Computed values

Compound; Symmetry; System; Theory; Result; expt.
Hf2SiS6; P-31m; -; r2SCAN+rVV10; "direction-averaged hole mass mh (harmonic mean) 0.788 m₀; excess enthalpy over a mechanical mixture of P-3m1 SiS2 and P-3m1 HfS2 92.41 meV per atom"; -
θ-Al2O3; C2/m; -; r2SCAN+rVV10; atomic volume 9.3 Å³ per atom; volume 9.37 Å³/atom (diffraction)
CsHO; Cmc21; +3% biaxial strain in the (001) plane; LDA; lowest optical-branch frequency at the BZ center (negative for an imaginary mode) 67.50 1/cm; -
NaKPdC2; P3m1; -; MACE-MPA-0 (machine-learned potential); lowest optical-branch frequency at the BZ center (negative for an imaginary mode) 64.89 1/cm; -
Ni3Zn3Ga; R-3m; -; PBEsol; "lowest optical-branch frequency at the BZ center (negative for an imaginary mode) 79.65 1/cm; basal-plane ρe-ph at 300 K 15.69 uOhm cm; c-axis ρe-ph at 300 K 13.57 uOhm cm; e-ph coupling constant 0.244; mean free path of electrons at 300 K 9.713 nm"; -
ZrRhSi; Pnma; -; PBEsol; atomic volume 15.7 Å³ per atom; -
Zr3ScFe2Pd2; I4mm; -; r2SCAN; "crystallographic density Dx 7.672 g/cm3; average nearest-neighbour interatomic distance 2.788 Å; unit cell dimension a 4.617 Å; unit-cell edge length c 13.06 Å; mean nearest-neighbour (NN) distance of zirconium for a coordination number of 13 2.981 Å; mean nearest-neighbour (NN) distance of scandium for a coordination number of 13 2.986 Å"; -
Na2BF5; I41/amd; -; r2SCAN; "mean high-frequency relative permittivity 1.685; isotropically averaged refractive index n(λ → ∞) 1.298; birefringence n∥ − n⊥ relative to the optic axis -0.009"; -
Zr5Li; P4/mmm; -; RPA@r2SCAN; formation energy 0.11 eV per atom; -
ZrTi2N3; P4/nmm; -; WC; density of states within about 0.4 eV of the Fermi energy 0.402 states/eV per atom; -
In2GaAsSb2; P-4m2; at 2 GPa; HSE06; theoretical direct gap Eg,dir 0.406 eV; -
Ga2Al3N3As2; Imm2; -; SCAN; density of states within about 0.2 eV of the Fermi energy 0.055 states/eV per atom; -